[vdW-DF-cx] IrRh in P4/mmm, -1.5% (001) biaxial strain: average volume per atom = 13.6 Å^3/atom
[DFT (PBEsol)] MoSi2 in P6/mmm: average volume per atom = 13.6 Å^3/atom; vs experimental value: MoSi2 (I4/mmm): volume = 13.42 Å³/atom (diffraction)